First-principles data

We ran LDA on TlInTe3 (thallium indium telluride) (R3m, no. 160) and found that its K0 is 50 GPa.
We ran PET-MAD-S 1.6 (machine-learned potential) on AgB4C4Ga (P2/m, no. 10) (remark: without LO-TO splitting) and found that its ω_max(Γ) is 1133 cm⁻¹.
We ran r2SCAN on antiperovskite CCo3Sn (biaxially strained by -1.2% in the (001) plane) and found that its calculated electronic band gap is 0.00 eV.
When InAl3N4 (indium aluminum nitride) (P3m1, no. 156) (biaxially strained by -0.5% in the (0001) plane) is calculated with PBEsol (remark: without LO-TO splitting), the ω_max(Γ) is 812 cm⁻¹.
We ran PBE on LiHgP (lithium mercury phosphide) (F-43m, no. 216) (biaxially strained by +2% in the (111) plane) and found that its unit-cell parameter a is 6.220 Å, its ρ is 6.587 g/cc, its average nearest-neighbor distance is 2.654 Å, its smallest first-neighbour distance of mercury is 2.661 Å, its longest Hg bond length in the first coordination shell is 2.704 Å and its ε⊥ (normal to the (111) plane) is -1.107 %.
When CuAu-ordered AsGa2Sb (P-4m2, no. 115) (biaxially strained by -2.4% in the (001) plane) is calculated with r2SCAN+SOC, the E(ε) − E(0) is 10.30 meV/atom and the average in-plane stress (tensile positive) is -2.761 GPa.
When a sheet of Ta3Se2S4 (on the lattice of Mo3Se2S4) is calculated with PBE, the electronic DOS in a window of about ±0.2 eV centered on the Fermi energy is 0.764 states/eV per atom.
When C5Si4Sn (P3m1, no. 156) is calculated with PBEsol, the formation energy per atom is 0.09 eV per atom.
When Sr2ZrPbO6 (strontium zirconium lead oxide) (Amm2, no. 38) (constrained to the Sr2ZrTiO6 lattice) is calculated with HSEsol, the calculated min. direct gap is 3.868 eV.
We ran PBE on B3V3N8 (Pm) and found that its effective mass of electrons is 1.02 m_e.
When Cl2CuF2In (P4mm, no. 99) is calculated with PBE+D3(BJ), the electronic DOS in a window of about ±0.2 eV centered on the Fermi energy is 0.227 states/eV per atom.
We ran PET-OMat-S (machine-learned potential) on Ge3SeTe2 (C2/m, no. 12) and found that its formation energy per atom is -0.11 eV per atom.
We ran PBEsol on GeTiO3 (Pm-3m) (remark: without LO-TO splitting) and found that its ω_max(Γ) is 574 cm⁻¹.
When Fe3PtNi8 (Pmmm) (-1.5% biaxial strain in the (001) plane) is calculated with PBEsol, the volume is 10.9 Å³/atom.
When GeSi11 (P3m1, no. 156) is calculated with SevenNet-l3i5 (machine-learned potential), the formation energy per atom is 0.03 eV per atom.
When the Au-Cu-Sn compound AuCu5Sn6 (P-3m1, no. 164) (+1.5% strain applied along the [0001] axis) is calculated with r2SCAN+rVV10, the calculated electronic band gap is 0.00 eV.
When GeLi2MoO6 (R-3, no. 148) is calculated with optB88-vdW, the volume is 9.9 Å³/atom.
When BaHfO6SnSr (P42/mmc, no. 131) (biaxially strained by -3% in the (001) plane) is calculated with PBEsol, the effective mass of electrons is 0.37 m_e.
When BiCs2O4Sb (C2, no. 5) (ordered C2 structure with 33% unlike-atom pairs) is calculated with PBEsol, the effective mass of electrons is 0.91 m_e.
We ran GW (G0W0 from PBE) on MgO6Sc2Si (P-6m2, no. 187) and found that its calculated min. direct gap is 3.734 eV.
We ran PBE on matlockite-type CaFI (P4/nmm, no. 129) and found that its effective mass of electrons is 0.67 m_e.
We ran PBEsol on W2ZrSi2 (tungsten zirconium silicide) (I4/mmm, no. 139) and found that its electronic DOS in a window of about ±0.2 eV centered on the Fermi energy is 0.786 states/eV per atom.
We ran PBE+D3(BJ) on WNb3S7Se (P3m1) and found that its ρ is 5.673 g/cc, its average nearest-neighbor distance is 2.460 Å, its unit-cell parameter a is 3.276 Å, its lattice constant c is 24.13 Å and its ⟨dNN⟩ (Nb site, 6-fold coordination) is 2.478 Å.
We ran r2SCAN on LuH2 (Fm-3m) (on the lattice of LaH2) and found that its electronic DOS in a window of about ±0.2 eV centered on the Fermi energy is 0.242 states/eV per atom, its mean carrier speed at the Fermi energy is 6.511 10⁵ m/s, its Voigt–Reuss–Hill shear modulus is 22.61 GPa, its Hill Young's modulus EH is 37.39 GPa, its elastic stiffness coefficient c11 is 53.14 GPa and its elastic stiffness coefficient c12 is -12.68 GPa.
When HZO (Pc, no. 7) is calculated with PBE0@PBE, the calculated electronic band gap is 6.68 eV.
When SrBaHf2O6 (strontium barium hafnium oxide) (Fm-3m, no. 225) is calculated with MACE-MPA-0 (machine-learned potential), the K0 is 162 GPa.
We ran PET-OMat-S (machine-learned potential) on PdSe (P42/mmc) and found that its elastic stiffness coefficient c44 is 8.95 GPa, its isotropic Poisson ratio (VRH) is 0.420, its vL (polycrystal) is 3.649 km s⁻¹, its transverse acoustic velocity vT in polycrystalline form is 1.351 km s⁻¹ and its Debye temperature from elastic constants is 161.6 K.
We ran PBE on RhAuCu2Zn4 (Pmmm) and found that its volume is 14.1 Å³/atom.
We ran PBEsol on C3Hf3Mo2N3W (P31m, no. 157) (biaxially strained by -2% in the (0001) plane) and found that its unit-cell parameter a is 5.041 Å, its lattice constant c is 5.773 Å, its ρ is 12.93 g/cc, its average nearest-neighbor distance is 2.176 Å, its smallest first-neighbour distance of tungsten is 2.132 Å and its longest W bond length in the first coordination shell is 2.159 Å.
When tetragonal tungsten(VI) oxide (P4/nmm, no. 129) is calculated with r2SCAN, the volume is 14.0 Å³/atom. When it is measured, the volume is 13.83 Å³/atom (diffraction).
We ran PBE+D3(BJ) on WMoSe4 (tungsten molybdenum selenide) (P-6m2, no. 187) (+3% (0001) biaxial strain, out-of-plane dimension fixed) and found that its frequency of the lowest Γ-point optical mode (negative values denote imaginary frequencies) is 24.61 cm⁻¹.
We ran PBE on BaSrHfTiO6 (Pmmm) (+1.5% uniaxial strain along [001], other dimensions held) (remark: doubtful: the result may have an error that comes from the set-up or the analysis) and found that its effective mass of electrons is 0.69 m_e.